Simulation summary

hexagonal AsBrCa$_{2}$ (P$\bar{6}$m2, No. 187)
functional: DFT-PBEsol
wavenumber of the lowest-lying optical phonon at the Brillouin zone centre (negative if imaginary): 75.49 1/cm

VMoO5 (P4/n)
functional: DFT-PBEsol
remark: doubtful
volume: 13.6 Å³ per atom
observed: volume = 13.30 Å³/atom (diffraction)

cubic Ni$_{2}$PbZn (Fm$\bar{3}$m, No. 225), in the Ni$_{2}$ZnGe lattice
functional: DFT-PBEsol
c$_{44}$: 113.2 GPa
largest atomic spin magnetic moment: 0.000 μB
ν$_{H}$: 0.412

tetragonal Al$_{8}$Fe$_{4}$Zr (I4/mmm, No. 139), spin polarisation off
functional: WC
remark: doubtful: it includes the strain energy of another functional's geometry
energy relative to the ferromagnetically initialized state: 169.5 meV per Fe atom

monoclinic C$_{4}$Ge$_{3}$Si$_{5}$ (Pm, No. 6), external pressure of 15 GPa
functional: DFT (LDA)
density of states within about 0.4 eV of the Fermi energy: 0.170 states/eV per atom

trigonal SSeZn$_{2}$ (P3m1, No. 156), P3m1 chemical order, 38% hetero-pairs
functional: PBE+D4
remark: doubtful: it includes the strain energy of another functional's geometry
heat of formation: -0.82 eV/atom

trigonal AlAsGa$_{2}$P$_{2}$ (P3m1, No. 156)
functional: GFN1-xTB (tight binding)
c$_{44}$: 29.76 GPa
ν$_{H}$: 0.282
estimated Vickers hardness (empirical correlation): 4.939 GPa
longitudinal sound speed in the polycrystalline material: 5.360 km s⁻¹
polycrystalline shear wave velocity: 2.955 km s⁻¹
θ$_{D}$^el: 347.8 K

rhombohedral Ag$_{3}$Cu$_{3}$Sn$_{2}$ (R3m, No. 160)
functional: DFT-PBE
calculated E$_{g}$: 0.00 eV

cubic LiMg$_{2}$Pt (Fm$\bar{3}$m, No. 225), ε$_{biax}$ = +1% in the (001) plane
functional: DFT (r2SCAN)
volume: 16.5 Å³ per atom

monoclinic LiNbO$_{3}$ (P2$_{1}$/c, No. 14), uniaxially strained by +1% along [010]
functional: PET-OMat-S (machine-learned potential)
volume: 12.6 Å³ per atom
observed: unstrained LiNbO3 (R3c): volume = 10.62 Å³/atom (293 K, diffraction)

rhombohedral CHfN$_{3}$Zr$_{3}$ (R3m, No. 160), ε$_{biax}$ = +1.2% in the (0001) plane
functional: DFT-PBE
relative change in the (0001) interplanar spacing: -0.843 %

orthorhombic CoO$_{4}$V (Cmmm, No. 65), ε$_{biax}$ = +1% in the (010) plane
functional: DFT-PBEsol
density of states within about 0.2 eV of the Fermi energy: 0.513 states/eV per atom
strain energy: 3.557 meV/atom
average in-plane stress (σ$_{xx}$ + σ$_{yy}$)/2 (tensile > 0): 6.442 GPa

monoclinic CdGe$_{2}$O$_{7}$Sn (C2, No. 5), ε$_{biax}$ = -1.6% in the (001) plane
functional: MACE-MPA-0+D3(BJ) (machine-learned potential)
volume: 12.9 Å³ per atom

Ta3W2C5 (I4/mmm), at 6 GPa
functional: DFT-PBE
unit-cell edge length a: 3.119 Å
length of lattice vector c: 22.11 Å
mass density: 14.98 g/cm^3
mean nearest-neighbor separation: 2.196 Å
minimum distance from Ta to its nearest neighbors: 2.185 Å
maximum distance from Ta to its first-shell neighbors: 2.245 Å

tetragonal O$_{6}$PbSn$_{2}$Sr (P4/mmm, No. 123)
functional: DFT-PBEsol
remark: doubtful
orientationally averaged effective hole mass (harmonic average): 1.354 m₀

trigonal HfO$_{4}$Si (P321, No. 150)
functional: DFT (LDA)
volume: 19.7 Å³ per atom
observed: HfO4Si (I41/amd): volume = 10.73 Å³/atom (diffraction)

cubic Cr$_{6}$FeNi (Pm$\bar{3}$, No. 200)
functional: DFT-PBE
calculated E$_{g}$: 0.00 eV

tetragonal Ag$_{2}$BaHfSb$_{4}$ (P4mm, No. 99)
functional: PET-OMAD-S (machine-learned potential)
heat of formation: -0.41 eV/atom

In2GaP2As (Imm2), +1.5% biaxial strain in the (001) plane, other dimensions held
functional: PET-MAD-S 1.6+D3(BJ) (machine-learned potential)
strain energy: 4.836 meV/atom
average in-plane stress (σ$_{xx}$ + σ$_{yy}$)/2 (tensile > 0): 2.053 GPa

orthorhombic Al$_{2}$O$_{6}$PbZr (Imm2, No. 44), -4.5% (010) biaxial strain, out-of-plane dimension fixed
functional: DFT-PBEsol
strain energy: 67.40 meV/atom
average in-plane stress (σ$_{xx}$ + σ$_{yy}$)/2 (tensile > 0): -25.44 GPa

tetragonal GeO$_{10}$Zr$_{4}$ (I4/mmm, No. 139), in the HfZr$_{4}$O$_{10}$ lattice
functional: DFT-PBEsol
mean nearest-neighbor separation: 2.184 Å
Ge-site bond length averaged over the 8 nearest neighbours: 2.156 Å

orthorhombic B$_{2}$CoFe$_{3}$ (Fmm2, No. 42)
functional: DFT (r2SCAN)
magnetic moment: 1.38 μB per atom

tetragonal BaO$_{6}$SrZr$_{2}$ (P4/mmm, No. 123), +3% (001) biaxial strain, out-of-plane dimension fixed
functional: DFT-PBEsol
average electron effective mass: 0.51 m₀

orthorhombic AlCeNi$_{4}$ (Cmmm, No. 65)
functional: rSCAN
remark: doubtful
density of states within about 0.2 eV of the Fermi energy: 1.015 states/eV per atom